{"compound": "GaAl2PAs2", "space_group": "P3m1, No. 156", "system": "(11-20) face, 7.9 Å thick film", "method": "SCAN", "ionization energy [eV]": 5.6}
{"compound": "BiSbTe3", "space_group": "R3m, No. 160", "system": "freestanding sheet, 3-layer", "method": "PBE+D3(BJ)", "remark": "doubtful", "ionization energy [eV]": 4.8}
{"compound": "wurtzite GaAs", "space_group": "P63mc", "system": "(10-10) surface, 14.1 Å film", "method": "GGA-PBE", "ionization energy [eV]": 4.9, "experiment": "GaAs (F-43m): ionisation energy = 5.4 eV"}
{"compound": "Sb4Se3Te3", "space_group": "C2/m, No. 12", "system": "(010) face, 8.3 Å thick film", "method": "revPBE", "ionization energy [eV]": 5.0}
{"compound": "InGaO3", "space_group": "R-3", "system": "(0001) surface, 18.8 Å film", "method": "revPBE", "ionization energy [eV]": 6.0}
{"compound": "ZnTe", "space_group": "F-43m", "system": "(110) surface, 6.6 Å film", "method": "HSE", "ionization energy [eV]": 5.8, "experiment": "ionisation energy = 5.76 eV ((110) face)"}
{"compound": "rutile MgF2", "space_group": "P42/mnm", "system": "(110) surface, 16.4 Å film", "method": "GGA-PBEsol", "ionization energy [eV]": 8.9}
{"compound": "Bi2InSbS2Te4", "system": "Zr substituting for Bi (site 2 of 2) in a sheet, 1 in 4", "method": "r²SCAN", "remark": "doubtful", "ionization energy [eV]": 5.0}
{"compound": "InAlN2", "system": "(010) film, about 12 Å thick (on the ordered crystal's own axes), with Sc for the outermost In", "method": "GGA-PBEsol", "ionization energy [eV]": 3.6}
{"compound": "bismuth oxytelluride (Bi2O2Te)", "system": "slab model of the (101) surface, ~8 Å thick, indexed on the ordered crystal's axes, outermost Bi replaced by Sb", "method": "HSEsol", "ionization energy [eV]": 5.2}
{"compound": "In6Se3Te2S", "space_group": "Cm", "system": "sheet, 1 layer", "method": "PBE+D3(BJ)", "remark": "doubtful", "ionization energy [eV]": 5.7}
{"compound": "CaC2-type barium peroxide", "system": "(110) face, 16.0 Å thick film", "method": "HSE06@PBE", "ionization energy [eV]": 4.4}
{"compound": "AlB2N3", "space_group": "P3m1, No. 156", "system": "(11-20) face, 8.2 Å thick film", "method": "revPBE+D3(BJ)", "ionization energy [eV]": 5.1}
{"compound": "ZrSnSSe3", "space_group": "Cm, No. 8", "system": "freestanding sheet, 2-layer", "method": "r²SCAN+rVV10", "remark": "doubtful", "ionization energy [eV]": 6.3}
{"compound": "germanium (Ge)", "system": "(001) face, 10.0 Å film with H-terminated surfaces", "method": "r²SCAN+rVV10", "ionization energy [eV]": 4.9}
{"compound": "Y2Sc3N5", "space_group": "C2/m, No. 12", "system": "(100) face, 14.2 Å thick film", "method": "GGA-PBEsol", "ionization energy [eV]": 3.1}